Simulation summary

crystal & space group & theory & remark & result & experiment \\
\hline
RbRu2O6 & P63/mcm & DFT-r2SCAN & - & largest local moment 0.98 μ_B; magnetization 0.00 T; absolute spin polarisation at the Fermi level 0.00 %; energy change from FM to the most stable non-FM ordering -98 meV per magnetic atom & - \\
FMoS$_7$Se$_8$Si$_7$ & #1 & r2SCAN+rVV10 & the magnetic order is undecided & largest local moment 1.89 μ_B; magnetization 0.06 T; energy change from FM to the most stable non-FM ordering 0.0 meV per magnetic atom & - \\
Na4Cr5O10 & C2/m & r2SCAN+U & the magnetic order is undecided & largest local moment 2.37 μ_B; magnetization 0.00 T; energy change from FM to the most stable non-FM ordering -6.8 meV per magnetic atom & - \\
Li3LaGdNb19O32 & P1 & DFT-r2SCAN & the magnetic order is undecided & largest local moment 6.77 μ_B; magnetization 0.11 T; energy change from FM to the most stable non-FM ordering 0.0 meV per magnetic atom & - \\
manganese monogermanide & #198 & DFT-r2SCAN & - & largest local moment 3.19 μ_B; magnetization 0.00 T; absolute spin polarisation at the Fermi level 0.00 %; energy change from FM to the most stable non-FM ordering -18.9 meV per magnetic atom & ordered moment 1.81 μB (for Mn, in a model of a helix of constant moment, at 1.8 K, by neutron diffraction, on a powder), saturation moment per atom 1 μB (cubic B20 (FeSi type), ceramic, high-field magnetisation) \\
B$_6$O$_{12}$Re & #2 & DFT-r2SCAN & the magnetic order is undecided & largest local moment 0.43 μ_B; magnetization 0.06 T; energy change from FM to the most stable non-FM ordering 0.0 meV per magnetic atom & - \\
C$_4$Cr$_4$La & #87 & DFT-r2SCAN & - & largest local moment 1.43 μ_B; magnetization 0.00 T; absolute spin polarisation at the Fermi level 0.00 %; energy change from FM to the most stable non-FM ordering -8 meV per magnetic atom & - \\
NiPt & #6 & DFT-r2SCAN & the magnetic order is undecided & largest local moment 1.07 μ_B; magnetization 0.53 T; absolute spin polarisation at the Fermi level 43 %; energy change from FM to the most stable non-FM ordering 0.0 meV per magnetic atom & Ni0.5Pt0.5 (alloy, Fm-3m): ordered moment 0.28 μB (for Ni, magnetic diffuse neutron scattering), saturation moment per atom 0.22 μB (average moment per atom) \\
BaCo$_3$O$_6$ & #63 & r2SCAN+rVV10 & the magnetic order is undecided & largest local moment 0.25 μ_B; magnetization 0.00 T; absolute spin polarisation at the Fermi level 0.00 %; energy change from FM to the most stable non-FM ordering 0.0 meV per magnetic atom & - \\
CrNi$_3$O$_{12}$Se$_2$ & #2 & r2SCAN+rVV10 & - & largest local moment 1.64 μ_B; magnetization 0.00 T; energy change from FM to the most stable non-FM ordering -19 meV per magnetic atom & - \\
6H-perovskite Ba$_3$CaIr$_2$O$_9$ & #194 & DFT-r2SCAN & - & largest local moment 0.34 μ_B; magnetization 0.00 T; absolute spin polarisation at the Fermi level 0.00 %; energy change from FM to the most stable non-FM ordering -12 meV per magnetic atom & - \\
gadolinium dioxycarbonate & #60 & DFT-r2SCAN & - & largest local moment 6.86 μ_B; magnetization 0.00 T; energy change from FM to the most stable non-FM ordering -2.2 meV per magnetic atom & - \\
Mg$_2$Ni$_3$O$_6$ & #12 & DFT-HSE06 & the magnetic order is undecided & largest local moment 1.69 μ_B; magnetization 0.00 T; energy change from FM to the most stable non-FM ordering -1 meV per magnetic atom & - \\
Ca$_2$O$_6$Ru & #136 & DFT-r2SCAN & the magnetic order is undecided & largest local moment 0.16 μ_B; magnetization 0.00 T; energy change from FM to the most stable non-FM ordering 0.0 meV per magnetic atom & - \\
Fe3Ni5Si & P4/mmm & DFT-r2SCAN & - & largest local moment 3.07 μ_B; magnetization 1.19 T; absolute spin polarisation at the Fermi level 39 %; energy change from FM to the most stable non-FM ordering 5 meV per magnetic atom & - \\
CoIr$_3$W$_4$ & #25 & DFT-r2SCAN & - & largest local moment 1.08 μ_B; magnetization 0.00 T; absolute spin polarisation at the Fermi level 0.00 %; energy change from FM to the most stable non-FM ordering -14 meV per magnetic atom & - \\